Calculated properties

1. SiSn in Cm, no. 8, +2% biaxial strain in the (001) plane, other dimensions held: DFT (PBEsol) ⟨dNN⟩ 2.542 Å, shortest Sn–X distance (X in the first shell) 2.610 Å, longest Sn bond length in the first coordination shell 2.847 Å
2. K2ClI in R-3m: HSE06@PBE calculated smallest valence-to-conduction band gap at the same k-point 4.961 eV
3. HgCdMgSe3 in P3m1, no. 156: PET-OMAD-S (machine-learned potential) lowest ω_opt(Γ) (< 0 if imaginary) 22.65 cm^-1
4. α-tungsten diphosphide: DFT (PBEsol) mean atomic volume 14.4 A^3/atom [observed: volume = 14.60 Å³/atom (diffraction)]
5. Hg5S3Se2 in R3m, no. 160: PET-MAD-S 1.6 (machine-learned potential) lowest ω_opt(Γ) (< 0 if imaginary) 16.42 cm^-1
6. TiGeO4 in Pmn2_1, no. 31, on the lattice of SnGeO4: MS2 harmonic average of the effective mass of holes over crystal directions 1.702 m_0
7. ZnTe in Cmcm, on the lattice of MnTe: DFT (PBE) (remark: doubtful) electronic DOS in a window of about ±0.4 eV centered on the Fermi energy 0.234 states/eV per atom
8. Co4GeSi3 in P2_1, no. 4: DFT (PBE) (remark: doubtful: it includes the strain energy of another functional's geometry) ΔHf -0.37 eV atom⁻¹
9. orthorhombic perovskite barium titanate, -2.4% biaxial strain in the (001) plane: PET-MAD-S 1.6 (machine-learned potential) mean atomic volume 12.6 A^3/atom [observed: unstrained BaTiO3 (Amm2): volume = 12.85 Å³/atom (diffraction)]
10. Zn5MgO6 in Cm, no. 8: MACE-MPA-0+D3(BJ) (machine-learned potential) ΔHf -1.79 eV atom⁻¹
11. RhRu2 in Cmcm, no. 63: DFT (PBEsol) electronic DOS in a window of about ±0.2 eV centered on the Fermi energy 0.818 states/eV per atom
12. AlGa2BN4 in Pm, no. 6, -1% biaxial strain in the (001) plane: SevenNet-0 (machine-learned potential) strain energy per atom 2.626 meV/atom, average in-plane stress (tensile positive) -4.330 GPa
13. gamma′-Fe4C, +3% uniaxial strain along [111]: SevenNet-l3i5 (machine-learned potential) mean atomic volume 10.8 A^3/atom
14. Mo2W2S5Se3 in P3m1, no. 156, -3% biaxial strain in the (0001) plane: PBE+D3(BJ) mean atomic volume 17.3 A^3/atom
15. Ni4SiGe3 in Pmn2_1, no. 31, +3% uniaxial strain along [001], other dimensions held: DFT (PBEsol) electronic DOS in a window of about ±0.4 eV centered on the Fermi energy 0.331 states/eV per atom, uniaxial stress (tension positive) 5.537 GPa
16. phosphorus pentasulfide (P2S5) in Fdd2, no. 43: DFT-LDA average electron effective mass 0.63 m_0